DFT (r2SCAN) predicts that tetragonal Al$_2$MoO$_6$ in P4$_2$/mnm (at 300 K) has a lattice thermal conductivity κ$_L$ of 11 W/m·K, a lattice thermal conductivity κ$_{pure}$ of isotopically pure material of 11 W/m·K, a lattice thermal conductivity at a grain size of 100 nm of 7.6 W/m·K, a phonon thermal diffusivity D$_{ph}$ of 3.8 mm²/s, a C$_V$/V of 2.97 MJ/(m³ K) and an anharmonic phonon linewidth as a percentage of phonon frequency (weighted by heat capacity) of 2.1. DFT (r2SCAN) gives cubic Cd$_3$BeS$_4$ in P-43m (at 600 K) a percentage ratio of third-order to harmonic forces under classical thermal sampling of 29, a percentage contribution of four-phonon processes to the scattering of heat-carrying phonons of 24 and an off-diagonal contribution to lattice thermal conductivity in percent of 5. HSE06 + SOC predicts that holes in the valence band of tetragonal CsSbClF$_3$ in I-42m has a S at carrier concentration 1e+18 cm⁻³ and T = 300 K of 626 μV/K, a S at carrier concentration 1e+19 cm⁻³ and T = 300 K of 428 μV/K, a S at carrier concentration 1e+20 cm⁻³ and T = 300 K of 230 μV/K and a S at carrier concentration 1e+21 cm⁻³ and T = 300 K of 47 μV/K. DFT (r2SCAN) gives matteuccite (NaHSO$_4$·H$_2$O) a cell volume per atom of 10.6 Å^3/atom. Experiment gives it a volume of 10.83 Å³/atom (diffraction). DFT (r2SCAN) gives monoclinic BaMgP$_2$O$_7$ in P2$_1$/c a root-mean-square displacement of Ba along one axis at 298 K of 0.093 angstrom, a root-mean-square displacement of Mg along one axis at 298 K of 0.086 angstrom, a root-mean-square displacement of P along one axis at 298 K of 0.075 angstrom and a root-mean-square displacement of O along one axis at 298 K of 0.104 angstrom. DFT (r2SCAN) gives Mo5Ge3C in P63/mcm a phonon cutoff frequency of 682 cm^-1, an average phonon wavenumber of 228 cm^-1, a Θ$_D$ from the first moment of the phonon DOS of 437 K, a largest gap in the phonon spectrum of 196 cm^-1, an energy of zero-point lattice vibrations of 42.3 meV per atom and a c$_v$ at 298 K of 0.281 kJ/(kg K). DFT (r2SCAN) gives orthorhombic RbPO$_2$F$_2$ in Pnma a lattice vibrational free energy at 50 K of 71 meV per atom, a lattice vibrational free energy at 100 K of 66 meV per atom, a lattice vibrational free energy at 200 K of 47 meV per atom, a lattice vibrational free energy at 298 K of 21 meV per atom, a lattice vibrational free energy at 600 K of -95 meV per atom and a lattice vibrational free energy at 1000 K of -301 meV per atom. r²SCAN + SOC predicts that negative charge carriers (e⁻) in tetragonal Cu$_2$WTe$_4$ in I-42m (remark: The undoped crystal's own electrons and holes change the coefficient by 10 μV/K or more up to 10¹⁸ per cm³ at 600 K and up to 10¹⁹ at 900 K, and the second set's often at heavier doping and lower temperature too. Those values, of which some even have their sign reversed, hang on the gap, and on giving electrons and holes the same relaxation time. r2SCAN usually makes a gap too narrow. HSE06 gives these bands a gap of 0.95 eV) has a S at carrier concentration 1e+18 cm⁻³ and T = 600 K of -484 μV/K, a S at carrier concentration 1e+19 cm⁻³ and T = 600 K of -512 μV/K, a S at carrier concentration 1e+20 cm⁻³ and T = 600 K of -326 μV/K and a S at carrier concentration 1e+21 cm⁻³ and T = 600 K of -169 μV/K.